Computed values

Formula; Symmetry; System; experimental value; Theory; Remark; Result
Ba2Au6AgZn; C2/m, No. 12; -; -; r2SCAN; -; volume per atom 25.3 Å³ per atom
PbBi2S4; R-3m, No. 166; 2D slab, 1 ML; -; r2SCAN+rVV10; -; computed direct gap E_g,dir 1.530 eV
Tl2Pb2Se3; C2/m, No. 12; -; -; PBEsol; -; computed direct gap E_g,dir 0.637 eV
VSnS4; Pmn21, No. 31; -; -; rVV10; -; "density of states N(E) averaged over approximately E_F ± 0.4 eV 0.477 states/eV per atom; spin polarisation in the vicinity of the Fermi level 50.87 %; largest single-site spin moment (m_max) 0.752 μ_B"
calcium monoaluminate; P21/m, No. 11; Pb on the Al site (PbAl) (site 1 of 2), site fraction 1/8; -; EV93; doubtful; computed widest gap in the density of states around E_F 2.186 eV
MgCu2SiSe3Te; Cm, No. 8; -; -; r2SCAN; -; volume per atom 23.3 Å³ per atom
V3FeGaSe8; R3m, No. 160; -; -; HSE06; -; largest single-site spin moment (m_max) 3.268 μ_B
La2Sc3; R-3m; -; -; r2SCAN+SOC; doubtful: it includes the strain energy of another functional's geometry; heat of formation 0.08 eV/atom
Co2Sn13; P-1, No. 2; -; -; r2SCAN; -; density of states N(E) averaged over approximately E_F ± 0.4 eV 0.393 states/eV per atom
CuC2NH2Br; -; Te on the Br site (TeBr) in a sheet, with 16.7% tellurium; -; PBEsol; doubtful; work function φ 4.25 eV
Hf5Si3; P63/mcm, No. 193; Sn on the Si site (SnSi), site fraction 1/18; -; HSE06; -; density of states N(E) averaged over approximately E_F ± 0.4 eV 0.352 states/eV per atom
HfZrAuAg; P4mm, No. 99; -; -; LDA; -; "density of states N(E) averaged over approximately E_F ± 0.2 eV 0.532 states/eV per atom; mean Fermi velocity ⟨v_F⟩ 4.698 10⁵ m/s"
Li2TeS3; P21/c; (001) surface, 3.8 Å film; bulk Li2TeS3 (P21/c): band gap 1.95 eV (powder, diffuse reflectance); HSE06; -; computed E_gap 2.87 eV
SrMg2Ag; Cmcm, No. 63; -; -; PBEsol; -; θ_D from elastic constants 248.0 K
Tl5F3Br2; C2/m, No. 12; -; -; r2SCAN; -; computed direct gap E_g,dir 2.933 eV
Sc2Au2Zn3; -; (100)-oriented film, ≈9-Å-thick layer with the outermost Au substituted by Ag, indices in the ordered crystal's lattice basis; -; r2SCAN; -; density of states N(E) averaged over approximately E_F ± 0.2 eV 0.783 states/eV per atom